HSE06 run on 2H-SiC (P6₃mc) finished: computed minimum vertical gap between the valence and conduction bands = 5.05 eV; vs experiment: SiC (3C, F-43m): smallest direct gap 6.0 eV (298 K)
DD-RSH-CAM with spin-orbit coupling run on tetragonal Rb₂PdGeO₄ (P4₂/n) finished: computed smallest vertical gap relative to the band gap Eg, both from DD-RSH-CAM = 0.00 eV
r²SCAN+U run on orthorhombic Cu(NO₃)₂ (Pbca) finished: rigidity modulus = 12 GPa, E = 33 GPa
r²SCAN+rVV10 run on monoclinic Sr₃P₂H₄ (C2/m) finished: ρ_calc = 3.14 g/cm^3, energy relative to competing phases = 24 meV per atom, E_coh per atom = 3.29 eV per atom
r2SCAN run on (02-21) rhombohedral Y₂Ru₃Ir surface (R-3m) finished: specific surface energy = 2.0 J/m^2
an estimate of Ce³⁺'s light (PBEsol ΔSCF and a learned potential's force constants, scaled to measurement) run on orthorhombic CaAlO(BO₃) (Ccc2) finished: est. Ce(III) 5d-to-4f transition energy in emission = 3.53 eV
r²SCAN+rVV10 run on monoclinic W₂Re₃O₂N₈H₅ (Cm) finished: ρ_calc = 9.80 g/cm^3, energy relative to competing phases = 8 meV per atom
r2SCAN run on HfTa2N (P4/nmm), neutral N vacancy, N-rich finished: defect formation energy = 3.4 eV
r2SCAN run on trigonal CsTi₁₅N₁₈ (P-31m) finished: net spin moment = 0.0 μB per atom
r²SCAN+U run on GeMoO4 (P21/c) finished: computed bandgap = 1.1 eV
G0W0 from r²SCAN, with the vacuum from r²SCAN run on Mg2ScO2(BO3) (Pbam), (201) surface finished: E_vac − E_VBM (G0W0, lowest-energy surface) = 7.94 eV, electron affinity χ of the lowest-energy surface from G_0W_0 = -0.17 eV
r2SCAN run on cubic HfPdGe (F-43m) finished: ρ_calc = 10.46 g/cm^3, energy relative to competing phases = 82 meV per atom, E_coh per atom = 5.56 eV per atom
r2SCAN run on (001) tetragonal Zr₃GeO₈ surface (I-42m) finished: specific surface energy = 1.3 J/m^2
PBE0 run on monoclinic AlV(P₂O₇)₂ (P2₁) finished: net spin moment = 0.0 μB per atom
r²SCAN+rVV10 run on rhombohedral NaSr₂Nb₄Zn₁₂ (R3m) finished: rigidity modulus = 30 GPa, E = 76 GPa
r2SCAN run on monoclinic Pb₁₂O₁₇ (P2/m) finished: energy relative to competing phases = 14 meV per atom
r2SCAN run on W5ReSi (P4/nmm) finished: rigidity modulus = 165 GPa, E = 421 GPa
r2SCAN run on B2 PtAl (Pm-3m) finished: average volume per atom = 14 Å³/atom
r²SCAN+rVV10 run on zinc-blende PbTe (F-43m) finished: ρ_calc = 5.87 g/cm^3, E_coh per atom = 2.98 eV per atom; vs experiment: PbTe (Fm-3m): cohesive energy 465 kJ/mol (heats of formation); PbTe (altaite, Fm-3m): density 8.2 g/cm³ (specific gravity)
r2SCAN run on hexagonal Fe₂GaB (P-6m2) finished: ρ_calc = 7.25 g/cm^3, energy relative to competing phases = 241 meV per atom, E_coh per atom = 4.55 eV per atom, density of states at the Fermi energy = 0.36 per eV per atom
r2SCAN run on cubic Ni₂BeAl (Fm-3m) finished: rigidity modulus = 56 GPa, E = 152 GPa
r²SCAN+D4 run on monoclinic AgCuSb₂S₄ (C2/c) finished: bulk elastic modulus = 31 GPa
HSE06, as a correction to r²SCAN+rVV10 run on BiInF8 (Cmmm), (010) surface finished: ionization energy (HSE06) = 11.45 eV, hybrid-functional (HSE06) electron affinity at the most stable facet = 8.36 eV
r2SCAN run on monoclinic V₃₂N₃ (P2/m) finished: bulk elastic modulus = 208 GPa
derived from HSE06, and from the study of self-trapping (r²SCAN, with the carrier's self-interaction removed), with any spin-orbit correction run on triclinic Ba₅BiMo₄O₈F₂₁ (P1) finished: computed separation of the self-trapped hole level from the CBM (any SOC correction included in the gap) = 2.04 eV
r2SCAN run on Cd2Ti4N3 (R-3m) finished: net spin moment = 0.0 μB per atom
r2SCAN run on orthorhombic Ti₂GeSi₃ (Amm2) finished: average volume per atom = 15 Å³/atom
r²SCAN+rVV10 run on monoclinic AlRhBr₂Cl₄ (C2/c) finished: average volume per atom = 23 Å³/atom
r²SCAN+rVV10, averaged at 300 K run on monoclinic GeSi₂O₆ (C2/c) finished: direction-averaged hole mass = 2.82 m_e
r²SCAN+rVV10 run on rhombohedral MgAl₂Te₄ (R-3m) finished: sliding energy barrier = 1.41 meV/Å^2, energy barrier for interlayer sliding at the more resistant gap if two exist = 1.41 meV/Å^2
HSE06 run on trigonal KSb₃O₈ (P-3m1) finished: E_form = -1.4 eV per atom
r²SCAN, with faces that a learned potential relaxed and DFT didn't run on monoclinic Pr₄Ru₃Rh₁₂Hg₉B₈ (C2/m) finished: formation energy of a 5 nm nanoparticle from MLIP-relaxed slabs (no DFT relaxation) = -0.317 eV per atom